KNaPb7 in P3m1
functional: PET-OMat-S (machine-learned potential)
formation energy from the elements: -0.08 eV atom⁻¹

Sn₃S₂Se₄ in C2/m, C2/m chemical order, 44% hetero-pairs
functional: PBE+D3(BJ)
formation energy from the elements: -0.42 eV atom⁻¹

CoCu in Cmmm
functional: PBE
formation energy from the elements: 0.19 eV atom⁻¹

MgPbSe₂ in R3m
functional: r²SCAN
remark: doubtful: it includes the strain energy of another functional's geometry
formation energy from the elements: -0.92 eV atom⁻¹

Cu₂GaN₂I in I4̄m2
functional: SevenNet-l3i5 (machine-learned potential)
formation energy from the elements: 0.33 eV atom⁻¹

Au₂In in P6₃/mmc
functional: PBEsol
remark: doubtful: it includes the strain energy of another functional's geometry
formation energy from the elements: -0.07 eV atom⁻¹

Pb₃SSe₂ in Immm
functional: PET-MAD-S 1.6 (machine-learned potential)
formation energy from the elements: -0.69 eV atom⁻¹

RuCo in C2/m
functional: PBE
formation energy from the elements: 0.12 eV atom⁻¹

V₆AlSiC₄ in P6̄m2
functional: PBE
formation energy from the elements: -0.57 eV atom⁻¹

WTaO₄ in P6̄m2
functional: PBE+D3(BJ)
formation energy from the elements: -2.08 eV atom⁻¹

MgCdHf₂O₆ in R3
functional: r²SCAN
remark: doubtful: it includes the strain energy of another functional's geometry
formation energy from the elements: -3.16 eV atom⁻¹

In₂AlGaS₆ in Cm
functional: PBEsol
remark: doubtful: it includes the strain energy of another functional's geometry
formation energy from the elements: -0.70 eV atom⁻¹

InGa₃Te₂Se₂ in P3m1
functional: r²SCAN
remark: doubtful: it includes the strain energy of another functional's geometry
formation energy from the elements: -0.51 eV atom⁻¹

ordered SnS₁.₂₅Se₀.₇₅ in R3m
functional: LDA
formation energy from the elements: -0.42 eV atom⁻¹

ZrTaNb4N6 in C2/m
functional: PET-OMat-S (machine-learned potential)
formation energy from the elements: -1.10 eV atom⁻¹

Al3As2Sb in I-4m2
functional: SevenNet-l3i5 (machine-learned potential)
formation energy from the elements: -0.36 eV atom⁻¹

Zr₂Ti₂Ge₃Si₅ in C2
functional: SCAN
remark: doubtful: it includes the strain energy of another functional's geometry
formation energy from the elements: -0.49 eV atom⁻¹

hafnium pentatelluride (HfTe₅), 2D form
functional: PBEsol
formation energy from the elements: -0.42 eV atom⁻¹

PtCu₃Sn₄ in P2/m
functional: PET-OMAD-S (machine-learned potential)
formation energy from the elements: -0.20 eV atom⁻¹

In3GaAs4 in Cm
functional: PBE
formation energy from the elements: -0.24 eV atom⁻¹

AlB₃N₂P₂ in Pmm2
functional: PBE+D3(BJ)
formation energy from the elements: -0.20 eV atom⁻¹

InGa in C2/m
functional: PBEsol
formation energy from the elements: 0.06 eV atom⁻¹

calcium zirconate (CaZrO₃) in P4mm
functional: SevenNet-0 (machine-learned potential)
formation energy from the elements: -3.16 eV atom⁻¹
measured: CaZrO3 (Pnma): formation enthalpy -1776 kJ/mol (powder, 298.15 K, hydrofluoric acid solution calorimetry)

ordered GeS₁.₅Se₀.₅ in Imm2
functional: MACE-MPA-0 (machine-learned potential)
formation energy from the elements: -0.17 eV atom⁻¹